Formation energy: calculated and measured

Ni2TiIn (Fm-3m)
- calculated, GGA-PBE: -0.346 eV/atom
- calculated, DFT-LDA: -0.405 eV/atom
- calculated, r²SCAN: -0.369 eV/atom
- calculated, HSE: -0.38 eV/atom
- calculated, GGA-PBEsol: -0.384 eV/atom
- measured: -114 kJ/mol, or -0.2954 eV/atom (formation enthalpy, 298 K, direct reaction calorimetry)
- measured: -114 kJ/mol, or -0.295 eV per atom (formation enthalpy, by high-temperature direct reaction calorimetry)

orthorhombic Cs2MoO4
- calculated, r2SCANh: -2.265 eV/atom
- calculated, r2SCAN+rVV10: -2.323 eV/atom
- calculated, HSE: -2.118 eV/atom
- calculated, r2SCAN+U+rVV10: -2.201 eV/atom
- calculated, r²SCAN: -2.291 eV/atom
- measured: -1514.6 kJ/mol, or -2.2425 eV/atom (formation enthalpy, rhombic, 298 K)
- measured: -1515 kJ/mol, or -2.243 eV/atom (formation enthalpy, powder, 298.15 K, solution calorimetry in CsOH solution)
- measured: -1510 kJ/mol, or -2.24 eV/atom (formation enthalpy, 298 K, thermochemical tables)

Cs2S (Pnma)
- calculated, r²SCAN: -1.224 eV/atom
- calculated, r2SCAN+rVV10: -1.279 eV/atom
- calculated, r2SCAN+U+rVV10: -1.279 eV/atom
- calculated, GGA-PBE: -1.004 eV/atom
- measured: -339.7 kJ/mol, or -1.174 eV/atom (formation enthalpy, 298 K)
- measured: -359.8 kJ/mol, or -1.243 eV/atom (formation enthalpy, 298.15 K, National Bureau of Standards evaluated thermochemical table)
- measured: -339 kJ/mol, or -1.17 eV/atom (formation enthalpy, 298 K)

valentinite (Sb2O3)
- calculated, r2SCAN+rVV10: -1.449 eV/atom
- calculated, r²SCAN: -1.403 eV/atom
- calculated, GGA-PBEsol: -1.362 eV/atom
- calculated, HSE: -1.27 eV/atom
- calculated, GGA-PBE: -1.283 eV/atom
- measured: -708.7 kJ/mol, or -1.469 eV/atom (formation enthalpy, 298 K, assessed thermochemical value)